r2SCAN+rVV10 gives monoclinic Cd1 Hg2 I6 (C2/c) a volume of 40.4 Å³ per atom.
the study of a defect (r2SCAN, along one configuration coordinate) gives a Cr-for-Si substitution in moganite (SiO$_{2}$) (C2/c) a width of the defect's emission band at half its height, at 300 K of 0.89 eV and a defect's Huang-Rhys factor of 13.8.
r2SCAN meta-GGA gives the orthorhombic Co3 Ge4 Zr2(010) surface (Cmce) a surface energy of 1.66 J/m².
r2SCAN meta-GGA predicts that cubic N7 O1 Ti8 (Fm$\bar{3}$m) has a shear modulus of 186 GPa and a Young's modulus of 458 GPa.
a search for surface states (r2SCAN) predicts that cubic BAs has a theoretical reach of empty surface states into the gap of 0.90 eV, a theoretical reach of filled surface states into the gap of 0.00 eV and a theoretical part of the gap that surface states fill of 0.90 eV.
r2SCAN+rVV10 gives monoclinic Cu1 Mn1 Te4 (P2$_{1}$/c) an energy of the cheapest swap of two unlike atoms of 0.11 eV.
r2SCAN+rVV10 predicts that the tetragonal K1 Sc1 Se4(001) surface (P4/nbm) has a surface energy of 0.49 J/m².
r2SCAN meta-GGA gives the orthorhombic Ir1 Mn1 Zr1(100) surface (Imma) (slab: large) an adsorption energy of H2O by r2SCAN of -1.08 eV, an adsorption energy of NH3 by r2SCAN of -1.26 eV and an adsorption energy of H2O less that of NH3 by r2SCAN of 0.178 eV.
r2SCAN meta-GGA predicts that the tetragonal Pd9 Ti2 Tm1(113) surface (P4/mmm) has a surface energy of 1.79 J/m².
r2SCAN+rVV10 gives monoclinic Te4 Tl1 V2 (C2/m) a volume of 29.1 Å³ per atom.
r2SCAN meta-GGA gives iron dissolved at low concentration in rhombohedral Hf1 N2 Ti1 (R$\bar{3}$m) a heat of solution of Fe of 0.98 eV, a heat of solution of Fe at saturation of 0.98 eV and a change of volume by one atom of Fe of -3.4 Å³.
r2SCAN meta-GGA predicts that the trigonal Cu1 O2 Ti4(10$\bar{1}$0) surface (P$\bar{3}$m1) has a work function of 3.53 eV.
r2SCAN meta-GGA gives orthorhombic N4 Zr3 (Cmcm) a formation energy of -1.78 eV per atom.
r2SCAN meta-GGA predicts that cubic Cu15 Ge4 (I$\bar{4}$3d) has a density of 8.84 g/cm³, an energy above competing phases of 15 meV/atom, a cohesive energy of 3.88 eV/atom and a states at Fermi level of 0.19 per eV per atom.
r2SCAN+rVV10 predicts that a (001)-oriented surface of lithiotantite (LiTa$_{3}$O$_{8}$) has a semilocal electron affinity of 5.24 eV and a semilocal ionisation energy of 9.42 eV.
r2SCAN+rVV10 gives rhombohedral I2 P1 Y2 (R$\bar{3}$m) a shear modulus of 19 GPa and a Young's modulus of 47 GPa.
r2SCAN+rVV10 predicts that dolomite-type SrSn(BO$_{3}$)$_{2}$ has a volume of 11.8 Å³ per atom. Experiment gives it a volume of 11.82 Å³/atom (diffraction).
derived from HSE06, and from the study of doping limits (r2SCAN, against HSE06's band edges) predicts that monoclinic O20 Sn9 Ti1 (C2/m) has a span between the two doping limits of 3.97 eV.
r2SCAN meta-GGA gives a neutral O vacancy in Sc2TeO6 (P321) a change of the net moment by a vacancy of 0.00 μB.
r2SCAN+rVV10 predicts that the rhombohedral Ga2 Mg1 Se4(0001) surface (R$\bar{3}$m) has an ionization energy of 5.28 eV.
RPBE predicts that orthorhombic Ge3 Hf3 Zr2 (Cmcm) (slab: large) (remark: +1.45 eV and +1.43 eV on other faces) has an adsorption energy of H less that of OH by RPBE of 0.81 eV.
the study of doping limits (r2SCAN+rVV10, against HSE06's band edges) predicts that trigonal Ca1 Cd2 P2 (P$\bar{3}$m1) has a n-type doping limit below the conduction-band bottom of 0.35 eV and a p-type doping limit above the valence-band top of -0.61 eV.
r2SCAN+rVV10 gives a neutral vacant Se site in rhombohedral Al1 As1 Cd1 Se1 (R3m) (Se-rich conditions) a formation energy of 2.65 eV.
r2SCAN meta-GGA gives orthorhombic Co1 Cu1 Ge2 Hf2 (Pmc2$_{1}$) a volume of 15.4 Å³ per atom.